First-principles data

Crystal  Space group  System  Method  Remark  Result  experimental value
TaNb3C2N2  R-3m  -0.8% biaxial strain in the (0001) plane  DFT-PBE  -  strain perpendicular to the (0001) plane 0.722 %  -
trigonal Ga4Al2P3As3  P3m1  -  RPBE  -  computed smallest direct gap 0.984 eV  -
orthorhombic platinum monogermanide  -  (001) in-plane biaxial strain of -0.8%  DFT-r2SCAN  -  lattice parameter a 5.730 Å; b-axis lattice constant 3.688 Å; unit-cell parameter c 6.170 Å; calculated density 13.64 g/cm³; average nearest-neighbor distance 2.481 Å; shortest Ge–X distance (X in the first shell) 2.481 Å  PtGe (Pnma): a = 5.719, b = 3.697, c = 6.084 Å (diffraction, on the paper's own axes)
rhombohedral Ta3Ti2V2C7 (tantalum titanium vanadium carbide)  R-3m  (11-20) in-plane biaxial strain of +1.5%  DFT-PBEsol  -  average volume per atom 10.3 Å³ per atom  -
trigonal ordered Cd0.5Zn0.5O  P3m1  (0001) in-plane biaxial strain of +2.25%  DFT-HSE06  -  computed smallest direct gap 1.484 eV  -
Fe6TeSe5  R3  at 2 GPa  DFT-r2SCAN  -  magnetic moment 0.00 μB/atom  -
rhombohedral CdMnTe2 (cadmium manganese telluride)  R3m  -  DFT (LDA)  not the ground state  C44 10.90 GPa; largest single-site spin moment (m_max) 4.372 μB; polycrystalline Poisson's ratio ν (Hill average) 0.380; polycrystalline P-wave velocity 3.326 km/s; speed of sound (shear waves, polycrystal) 1.465 km/s; Θ_D (elastic) 156.1 K  -
CsVI3  P63/mmc  no spin  DFT-PBEsol  -  energy relative to the solution obtained from ferromagnetic initial spins 1021 meV per V atom  -
monoclinic Co2PdNiGe4 (cobalt palladium nickel germanide)  Pm  (001) in-plane biaxial strain of +1.5%, no out-of-plane cell relaxation  DFT-PBEsol  -  near-Fermi-level density of states (DOS, window half-width ≈ 0.2 eV) 0.448 states/eV per atom; E_strained − E_unstrained 6.733 meV/atom; mean in-plane stress σ_∥ (positive = tensile) 5.194 GPa  -
YSc2AlN4  I-4m2  -  DFT-r2SCAN  -  conduction-band effective mass 0.29 m₀  -
cubic SnPbS2 (tin lead sulfide)  Fd-3m  -  DFT-PBEsol  -  energy relative to the P4/mmm ordering -2.776 meV/atom  -
ScYO3  P63/mmc  -  DFT-PBE  -  average volume per atom 14.3 Å³ per atom  -
rhombohedral CuGaTi2O6 (copper gallium titanium oxide)  R3  ε_[1-100] = +1.6%, uniaxial  SevenNet-0 (machine-learned potential)  -  average volume per atom 10.6 Å³ per atom  -
Zn4S3Se  P3m1  +2% biaxial strain in the (0001) plane  DFT-PBE  -  computed smallest direct gap 1.398 eV  -
monoclinic Al6N5As  Cm  -  MACE-MPA-0 (machine-learned potential)  -  average volume per atom 12.3 Å³ per atom  -
η-AuSn4  Ccce  -  DFT-r2SCAN  -  near-Fermi-level density of states (DOS, window half-width ≈ 0.2 eV) 0.411 states/eV per atom  -
PdAl  R-3m  on the lattice of AuAl  SevenNet-0 (machine-learned potential)  -  bulk modulus B 72 GPa  -
Ti  Im-3m  -  MEAM (force field)  -  energy relative to the P6/mmm phase 16.96 meV/atom  -
orthorhombic KMnGaF6 (potassium manganese gallium fluoride)  Imma  -  PBE+U  -  lattice parameter a 7.382 Å; b-axis lattice constant 7.543 Å; unit-cell parameter c 10.57 Å  -
NaCl-type vanadium monohydride  -  -  DFT-PBE  -  average volume per atom 7.7 Å³ per atom  -
B2 cobalt aluminide  -  under an applied pressure of 20 GPa  SevenNet-0 (machine-learned potential)  -  average volume per atom 10.7 Å³ per atom  -
CaPb2  P63/mmc  -  DFT-r2SCAN  -  calculated density 7.796 g/cm³; average nearest-neighbor distance 3.316 Å; lattice parameter a 5.474 Å; unit-cell parameter c 7.460 Å; mean Pb-site bond distance (CN = 10) 3.489 Å  -
ScRuFe2O6  R3  +2.25% shear strain between [0001] and [11-20]  DFT-PBEsol  -  magnetic moment 0.10 μB/atom  -
high-temperature hexagonal CsCuCl3  P63/mmc  at 3 GPa  SevenNet-0 (machine-learned potential)  -  average volume per atom 24.2 Å³ per atom  CsCuCl3 (P6122) at ambient pressure: volume 26.94 Å³/atom (diffraction)